First-principles data

When cubic Laves phase ytterbium dialuminide is calculated with PBE, the lattice constant a is 7.879 Å. As measured, it has a = 7.877 Å (Cu2Mg type).
We ran HSE06+D3 on alpha-Sb5O7I and found that its lattice constant a is 6.699 Å, its lattice constant b is 12.498 Å, its lattice constant c is 13.299 Å and its cell angle β is 121.48 degrees.
When AlB2-type uranium diboride is calculated with optB86b-vdW, the lattice constant a is 3.079 Å and the lattice constant c is 4.020 Å. Measurements on it find a = 3.131, c = 3.986 Å (hexagonal, B-poor).
We ran vdW-DF-cx on SrMg3SiN4 (#88) and found that its lattice constant a is 11.546 Å and its lattice constant c is 13.565 Å. When it is measured, a = 11.495, c = 13.512 Å (293 K, diffraction).
When calomel (mercurous chloride) is calculated with r2SCAN0, the lattice constant a is 4.544 Å and the lattice constant c is 11.009 Å. As measured, HgCl (I4/mmm) has a = 4.478, c = 10.91 Å (calomel, 299 K, X-ray diffraction).
We ran r2SCAN+D3 on perovskite barium zirconium sulfide and found that its lattice constant a is 7.095 Å, its lattice constant b is 9.984 Å and its lattice constant c is 7.004 Å. Experimentally, BaZrS3 (Pnma) has a = 7.053, b = 9.973 Å (orthorhombic distorted perovskite (GdFeO3 type), powder, Pnma setting, X-ray diffraction, on the paper's own axes).
When chalcopyrite ZnGeAs2 (I-42d) is calculated with r2SCAN+rVV10, the lattice constant a is 5.651 Å and the lattice constant c is 11.155 Å. Measurements on it find a = 5.671, c = 11.153 Å (chalcopyrite, 298 K).
When trigonal cesium bismuth bromide is calculated with r2SCAN-L, the lattice constant a is 8.000 Å and the lattice constant c is 9.909 Å. In experiments on it, a = 7.967, c = 9.842 Å (layered vacancy-ordered perovskite, 300 K, powder XRD).
We ran r2SCAN+D3 on sodium manganese trifluoride (#62) and found that its lattice constant a is 5.733 Å, its lattice constant b is 7.919 Å and its lattice constant c is 5.469 Å. In experiments on it, a = 5.747, b = 8.004, c = 5.548 Å (diffraction, on the paper's own axes).
When bismuth tantalate (#52) is calculated with rVV10, the lattice constant a is 5.743 Å, the lattice constant b is 11.898 Å and the lattice constant c is 5.033 Å. In experiments on it, a = 5.638, b = 11.773, c = 4.961 Å (diffraction, on the paper's own axes).
When alpha-bismuth oxide is calculated with vdW-DF-cx, the lattice constant a is 5.873 Å, the lattice constant b is 8.060 Å, the lattice constant c is 7.428 Å and the cell angle β is 112.33 degrees. As measured, it has a = 5.849, b = 8.166, c = 7.51 Å (monoclinic alpha, P21/c setting, on the paper's own axes).
When garnet-type Co3Al2Si3O12 is calculated with rVV10, the lattice constant a is 11.580 Å. Experiment gives it a = 11.459 Å (diffraction).
We ran HSEsol on calcite-type cobalt carbonate and found that its lattice constant a is 4.618 Å and its lattice constant c is 14.702 Å. Experimentally, CoCO3 (R-3c) has a = 4.658, c = 14.958 Å (calcite type (cobalticalcite), 299 K, X-ray diffraction).
We ran MS2 on orthorhombic calcium zirconate (#62) and found that its lattice constant a is 5.767 Å, its lattice constant b is 8.009 Å and its lattice constant c is 5.577 Å. Experiment gives it a = 5.759, b = 8.007, c = 5.583 Å (diffraction, on the paper's own axes).
We ran revTPSS on CeCu2Si2 (#139) and found that its lattice constant a is 4.031 Å and its lattice constant c is 9.694 Å. Experimentally, CeCu2Si2 (I4/mmm) has a = 4.1, c = 9.924 Å (ThCr2Si2 type, powder, 300 K, X-ray diffraction).
We ran BLYP on BiCu3S3 (P212121) and found that its lattice constant a is 7.010 Å, its lattice constant b is 8.607 Å and its lattice constant c is 10.475 Å. In the lab, it shows a = 6.716, b = 7.723, c = 10.395 Å (diffraction, on the paper's own axes).
When orthorhombic barium hydride is calculated with PBE+D3, the lattice constant a is 6.700 Å, the lattice constant b is 4.118 Å and the lattice constant c is 7.761 Å. Experiment gives it a = 6.782, b = 4.16, c = 7.843 Å (orthorhombic cotunnite-type, 298 K, Pnma setting, neutron powder diffraction, on the paper's own axes).
When Ag8SnSe6 (#31) is calculated with PBE (remark: it relaxed far from the starting structure), the lattice constant a is 8.089 Å, the lattice constant b is 7.929 Å and the lattice constant c is 11.246 Å. In experiments on it, a = 7.917, b = 7.822, c = 11.045 Å (on the paper's own axes).
When ErPt2 Laves phase is calculated with r2SCAN+rVV10, the lattice constant a is 7.569 Å. Measurements on it find a = 7.575 Å (diffraction).
When kotoite-type magnesium orthoborate is calculated with PBE+D3, the lattice constant a is 4.511 Å, the lattice constant b is 5.402 Å and the lattice constant c is 8.433 Å. When Mg3(BO3)2 (Pnnm) is measured, a = 4.497, b = 5.398, c = 8.416 Å (diffraction, on the paper's own axes).
When monoclinic chromium(III) chloride is calculated with HSE06, the lattice constant a is 6.030 Å, the lattice constant b is 10.444 Å, the lattice constant c is 6.964 Å and the cell angle β is 105.95 degrees. Measurements on it find a = 5.967, b = 10.332, c = 6.131 Å (single crystal, 293 K, single-crystal X-ray diffraction, on the paper's own axes).
We ran LAK on iron trigallide (#136) and found that its lattice constant a is 6.267 Å and its lattice constant c is 6.585 Å. Experimentally, it has a = 6.262, c = 6.556 Å.
When cubic CaTiO3 (Pm-3m) is calculated with r2SCAN, the lattice constant a is 3.856 Å. In experiments on it, a = 3.897 Å (cubic perovskite, high-temperature phase, above 1634 K).
We ran RPBE on rock-salt sodium bromide (#225) and found that its lattice constant a is 6.192 Å. Experiment gives it a = 5.95 Å (rock salt, X-ray diffraction).